First-principles data

HSE06 gives Ga2Rh3Sr (P6/mmm) an average volume per atom of 18 Å^3/atom. r2SCAN+SOC predicts that ZnCdSeTe (I2_12_12_1) (at 8 GPa) has an average volume per atom of 25 Å^3/atom. r2SCAN predicts that Sr2AuBiO6 (C2/m) has an average volume per atom of 15 Å^3/atom. In experiments on Cu2Se (F-43m), the volume is 16.60 Å³/atom (diffraction). vdW-DF3-opt1 gives cuprous selenide (Cu2Se) (P4_32_12) an average volume per atom of 16 Å^3/atom. Measurements on SF6 (C2/m) at ambient pressure find a volume of 12.64 Å³/atom (diffraction). LDA predicts that sulphur hexafluoride (SF6) (Im-3m) (at 8 GPa) has an average volume per atom of 10 Å^3/atom. MS-PBEl gives Sr3BaH4N4 (Imm2) an average volume per atom of 16 Å^3/atom. PBEsol predicts that Ga5N2As3 (R3m) (at 6 GPa) has an average volume per atom of 17 Å^3/atom. HSE06 predicts that Ga4Mo2Ti3Hf3 (C2/m) has an average volume per atom of 17 Å^3/atom.